Compound, Space group, System, experimental value, Theory, Remark, Result
In₄Te₃, Pnnm, -3% isotropic strain within the (100) plane, unstrained In4Te3 (Pnnm): volume = 31.62 Å³/atom (diffraction), GGA-PBEsol, -, volume 29.9 Å³ per atom
FePbGe, Ima2, -, -, MS-PBEl, -, net moment 0.79 μB per atom
PbSi₄C₃Ge₂, Imm2, -, -, rev-vdW-DF2, -, density of states within about 0.2 eV of the Fermi level 0.183 states/eV per atom
MgAg₂GeSe₄, C2, -, -, HSE06, -, calculated band gap 1.58 eV
C₄H₈N₁₀O₈, P1̄, "(010) plane strained biaxially by +1.6%, remaining dimensions unchanged", -, rVV10, doubtful, mean electron mass 4.88 electron masses
C4Cl4S3, P-1, -1.5% biaxial strain in the (001) plane, "unstrained C4Cl4S3 (P-1): volume = 21.18 Å³/atom (180 K, diffraction)", HSE06+D3, -, volume 22.1 Å³ per atom
In₆N₄PAs, P3m1, -, -, r²SCAN, -, lattice constant a 3.740 Å; lattice constant c 18.80 Å; density 6.203 g/cm³; mean distance to the nearest neighbour 2.234 Å; shortest distance from P to its first shell of neighbours 2.440 Å; longest distance from P to its first shell of neighbours 2.571 Å
Ba₃CaTi₄O₁₀, I4/mmm, lattice parameters set to Ba₃EuTi₄O₁₀ values, -, r²SCAN+SOC, "doubtful: the cells may be in different spin or electronic states, so their differences needn't come from the stated change", density of states within about 0.4 eV of the Fermi level 0.349 states/eV per atom
Ti2Pt6B, Fm-3m, -, -, GGA-PBEsol, -, density of states within about 0.2 eV of the Fermi level 1.526 states/eV per atom; spin polarisation near the Fermi level 11.70 %; largest spin moment on one atom 0.197 μB
Al₄CO₄, Cmc2₁, +2% isotropic strain within the (001) plane, -, evGW0@PBEsol, -, calculated smallest direct gap 5.874 eV
BeZn₃Se₄, P4̄3m, "[001] axis strained by +3%, remaining dimensions unchanged", -, DD-r²SCANH, -, calculated band gap 3.17 eV
Mg₆SeS₂Te₃, P31m, "(0001) plane strained biaxially by +1%, remaining dimensions unchanged", -, TASK, doubtful, hole mass (harmonic mean over directions) 0.603 m_e
Ca₃WO₆, P2₁/c, pressurized to 1.5 GPa, Ca3WO6 (P21/c) at ambient pressure: volume = 12.91 Å³/atom (diffraction), GGA-PBEsol, -, volume 12.6 Å³ per atom
La4Ge2SSe, Cmmm, -, -, GGA-PBEsol, -, density of states within about 0.2 eV of the Fermi level 0.309 states/eV per atom; shear modulus (Hill average) 37.57 GPa; Young's modulus (Hill average) 95.39 GPa; Poisson's ratio (Hill average) 0.270; longitudinal speed of sound in a polycrystal 4.414 km/s; transverse speed of sound in a polycrystal 2.480 km/s
4H-Si, P6₃/mmc, -, Si (Fd-3m): bulk modulus = 97.8 GPa, GFN1-xTB (tight binding), -, bulk modulus 84 GPa
ScOCl, Pmmn, -, -, SevenNet-0+D3(BJ) (machine-learned potential), -, bulk modulus 44 GPa
Kr, P6₃/mmc, uniaxial [11̄00] strain of +2%, "unstrained Kr (solid, Fm-3m): electron mass = 0.5 m_e (from Wannier series of methyl iodide impurity, impurity absorption spectra)", HSE06+D3, -, mean electron mass 0.53 electron masses
In₃AlP₂Bi₂, P1, -, -, SevenNet-0 (machine-learned potential), -, bulk modulus 40 GPa
Na₂UO₄, Cmmm, -, Na2UO4 (Pccn): volume = 14.49 Å³/atom (diffraction), GAM, -, volume 17.0 Å³ per atom
Ir₈Ni, I4/mmm, +1% isotropic strain within the (110) plane, -, r²SCAN, -, reflectance at 589 nm 75.80 %; refractive index at 589 nm 2.927; extinction coefficient at 589 nm 5.740; refractive index at 193 nm 0.902; extinction coefficient at 193 nm 1.997
C₁₀H₈N₆, P2₁, pressurized to 0.5 GPa, "C10H8N6 (P21): a = 5.541, b = 8.931, c = 10.292 Å (single crystal, 172 K, single-crystal X-ray diffraction, on the paper's own axes)", HSE06+D3, -, lattice constant a 5.461 Å; lattice constant b 8.781 Å; lattice constant c 10.13 Å; density 1.455 g/cm³; mean distance to the nearest neighbour 1.161 Å; shortest distance from H to its first shell of neighbours 1.074 Å
WV₂O₆, C2, ferromagnetically ordered, "WV2O6 (trirutile, P42/mnm): density = 6.64 g/cm³ (powder, X-ray density)", GGA-PBEsol, -, lattice constant a 9.814 Å; lattice constant b 5.681 Å; lattice constant c 6.445 Å; density 3.528 g/cm³; mean distance to the nearest neighbour 1.788 Å; β of the conventional cell 90.18 °
Sc₆SeTe₈, P3m1, -, -, HSE06, -, calculated smallest direct gap 1.827 eV
La₄In₅S₁₃, Pbam, -, volume = 23.38 Å³/atom (diffraction), r²SCAN+D4, -, volume 23.5 Å³ per atom
Sr₂TeSe₂, I4/mmm, -, -, SG4, -, volume 29.6 Å³ per atom
AgLi₂IrH₆, P3̄m1, +0.5% isotropic strain within the (0001) plane, -, vdW-DF2, -, volume 11.8 Å³ per atom
B2 CaCd, Pm3̄m, -, -, HSE06, -, calculated band gap 0.00 eV
YbNi2Ge2, I4/mmm, -1.5% uniaxial strain along [001], -, r²SCAN+rVV10, -, volume 15.6 Å³ per atom
Ir₅Ni₄, I4/mmm, -, -, GGA-PBEsol, -, net moment 0.13 μB per atom
CaC₂, I4/mmm, -, CaC2 (P-1): volume = 16.32 Å³/atom (diffraction), PBEsol+D3(BJ), -, volume 14.9 Å³ per atom
corundum-type Mg₄Ta₂O₉, -, +0.75% isotropic strain within the (0001) plane, -, HSE06, -, "calculated smallest direct gap 5.885 eV; energy relative to the unstrained cell 1.250 meV/atom; mean in-plane stress, positive in tension 2.724 GPa"
BaGa₄O₇, Pmn2₁, "(001) plane strained biaxially by +1%, remaining dimensions unchanged", -, GGA-PBEsol, -, "energy relative to the unstrained cell 0.453 meV/atom; mean in-plane stress, positive in tension 0.854 GPa"